* NiZrGeAs (space group P4/nmm), (100) surface, 3.7 Å film: r2SCAN+rVV10 (remark: doubtful) density of states within about 0.2 eV of the Fermi level 0.506 states/eV per atom
* β-HgS, O_{S}, 3.7% O: HSE06 theoretical widest gap near the Fermi level 0.337 eV, theoretical gap between filled and empty levels 0.337 eV [experimental value: HgS (F-43m): optical gap = 0.54 eV (film, absorption edge from transmission and reflection)]